formula & symmetry & theory & V/N [Å³/atom] & experiment \\
\hline
Sc2IrPd & Fm-3m & r2SCAN & 17 & - \\
MgAu3In & Cm & r2SCAN & 18 & - \\
Co$_{2}$Ni intermetallic & I4/mmm, #139 & r2SCAN & 11 & - \\
Mg$_{3}$Ag intermetallic & P6$_{3}$cm, #185 & r2SCAN & 21 & - \\
Zr4Co3Si & Pm & r2SCAN & 17 & - \\
GaRuSbO$_{6}$ & P4$_{2}$nm, #102 & r2SCAN & 11 & - \\
Sr$_{3}$In$_{2}$(PO$_{4}$)$_{4}$ & P2$_{1}$/c, #14 & r2SCAN & 14 & - \\
Cr$_{4}$Zr$_{3}$NbF$_{24}$ (chromium zirconium niobium fluoride) & Pm, #6 & r²SCAN+U & 17 & - \\
TiVMo$_{4}$ intermetallic & P4/mmm, #123 & r2SCAN & 15 & - \\
Rb$_{3}$Au$_{3}$Sb$_{2}$ (rubidium gold antimonide) & R-3m, #166 & r²SCAN+rVV10 & 32 & volume 32.49 Å³/atom (diffraction) \\
Sr$_{2}$HfPt$_{4}$Ga$_{3}$ intermetallic & P-4m2, #115 & r2SCAN & 20 & - \\
Ca$_{2}$Rh$_{5}$SiB$_{2}$ & P4/mbm, #127 & r2SCAN & 13 & - \\
Ti$_{2}$CuAl intermetallic & P4/mmm, #123 & r2SCAN & 15 & - \\
IrZn$_{4}$ intermetallic & I4/m, #87 & r2SCAN & 14 & - \\
K5CuAs2 & R-3m & r²SCAN+rVV10 & 30 & K5CuAs2 (P63/mmc): volume 29.38 Å³/atom (diffraction) \\
MgRhAsO$_{6}$ & P-31c, #163 & r2SCAN & 10 & - \\